HSE06 hybrid DFT run on Sr2CN2Cl2 (P-3m1, no. 164) finished: volume per atom = 24.5 Å³/atom [lab value: Sr2CN2Cl2 (C2/m): volume 20.98 Å³/atom (diffraction)]
GGA-PBEsol run on GdNbO4 (gadolinium orthoniobate) (I4_1/a, no. 88), +2.4% (001) biaxial strain, out-of-plane dimension fixed finished: largest atomic spin magnetic moment = 6.788 μ_B, E(ε) − E(0) = 14.37 meV/atom, average in-plane stress (tensile positive) = 7.644 GPa
r2SCAN+D3(BJ) run on HfSnS3Se (Pm, no. 6) finished: density = 5.548 g/cm3, average nearest-neighbour interatomic distance = 2.557 Å, lattice parameter along the a axis = 6.017 Å, lattice parameter b = 3.668 Å, c-axis length = 6.409 Å, conventional unit cell angle β = 91.18 °
r2SCAN meta-GGA run on MgNi2Zn3Si2 (P3m1, no. 156) finished: volume per atom = 13.7 Å³/atom